According to DFT-r2SCAN, the (1 0 5) face of La2CoO4 (space group #139) has a surface formation energy of 0.89 J/m².
At the r2SCAN-L level, Pd8CuAg5Hg2 (space group #12) shows a net magnetization of 0.00 μB per atom.
At the the study of adsorption in HSE06 (starting from r2SCAN's structures) level, the (010) surface of BiCuW2O8 (space group P2/c) (slab: large) shows an adsorption energy E_ads of CO calculated with the HSE06 hybrid functional of -0.45 eV.
According to DFT-r2SCAN, the (1 1 0) face of Si16C15N (space group #8) (remark: may be polar) has a surface formation energy of 2.56 J/m².
According to DFT-r2SCAN, GaGeIr2O8 (space group #71) has a formation energy from the elements of -1.32 eV atom⁻¹.
According to r2SCAN0, Ba24AuZr5O36 (space group #1) (remark: the magnetic order is undecided) has a net magnetization of 0.02 μB per atom.
According to DFT-r2SCAN, Pb2AlTaO6 (space group #225) (remark: with spin-orbit coupling) has an energy relative to competing phases of 58 meV atom⁻¹.
According to DFT-r2SCAN, Pd2CuAg (space group P4/mmm) has a volumetric mass density of 10.89 g cm⁻³, an energy relative to competing phases of 14 meV atom⁻¹, an E_coh of 3.82 eV atom⁻¹ and a density of states at the Fermi energy of 0.46 per eV per atom.
According to r2SCAN+rVV10, the (012) surface of La3Sb2N (space group Pnma) has a surface formation energy of 0.82 J/m².
According to DFT-r2SCAN, dimanganese boride (space group #129) has a modulus of rigidity of 46 GPa and a modulus of elasticity in tension of 119 GPa.
According to DFT-r2SCAN, vanadyl molybdate (space group #62) has a maximum local magnetic moment of 0.47 Bohr magnetons, a magnetization of 0.00 T and an energy by which FM order is favored over the best competing order of -2 meV per magnetic atom. In experiments on VMoO5 (P4/n), the ordered moment is 0.41 μB (for V, 2 K, neutron powder diffraction).
According to DFT-r2SCAN, the (1 0 0) face of CoNiSn3 (space group #62) (remark: on (100), S next to Sn, H to Ni) has a r2SCAN activation energy for H2S dissociation from the gas phase of 0.23 eV, a ΔE‡_diss(H2S*, r²SCAN) of 0.39 eV, a H2S dissociation TS energy (r2SCAN) of 0.23 eV and an EFS(H2S dissociation, adjacent fragments, r²SCAN) of -0.65 eV.
At the DFT-r2SCAN level, TcP (space group #62) shows a net magnetization of 0.00 μB per atom.
According to r2SCAN+U, Mg4HgV3P16O48 (space group #2) has a volumetric mass density of 3.21 g cm⁻³.
At the DFT-r2SCAN level, a neutral missing O atom in La4CuAl3O12 (space group #15) (O-rich limit) shows an E_f of 1.75 eV.
According to DFT-r2SCAN, Sc3WRe5 (space group Imma) has a bulk elastic modulus of 230 GPa.
According to DFT-r2SCAN, Ni3Pt (space group #10) has a maximum local magnetic moment of 0.92 Bohr magnetons, a magnetization of 0.68 T, a magnitude of the spin polarization at the Fermi level of 68 % and an energy by which FM order is favored over the best competing order of 17 meV per magnetic atom. In the lab, Ni0.75Pt0.25 (alloy) shows a saturation moment per atom of 0.44 μB.
According to r2SCAN+rVV10, Ba4N2I (space group #166) has a net magnetization of 0.00 μB per atom.
At the DFT-HSE06 level, bismuth indate (space group #62) shows a calculated Eg of 3.66 eV.
According to DFT-HSE06, L12 HoGa3 has a volumetric mass density of 8.19 g cm⁻³ and an energy relative to competing phases of 16 meV atom⁻¹. Measurements on HoGa3 (δ, β-PuAl3 type, P63/mmc) find a density of 8.26 g/cm³ (X-ray diffraction).
At the DFT-r2SCAN level, the (0 4 1) face of NdOsB4 (space group #55) shows a surface formation energy of 2.14 J/m².
According to r2SCAN+rVV10, barium carbonate (space group #160) has a volumetric mass density of 4.55 g cm⁻³, an energy relative to competing phases of 18 meV atom⁻¹ and an E_coh of 6.17 eV atom⁻¹. Experimentally, BaCO3 (witherite, Pnma) has a density of 4.29 g/cm³.
According to DFT-r2SCAN, the (2 1 1) face of La2YScO6 (space group #14) has a surface formation energy of 1.17 J/m².
According to BEEF-vdW against the same mixture, Pt8Be (space group I4/mmm) (compare: mixture) has a reaction energy for formation from competing phases with the BEEF-vdW functional of 68 meV atom⁻¹.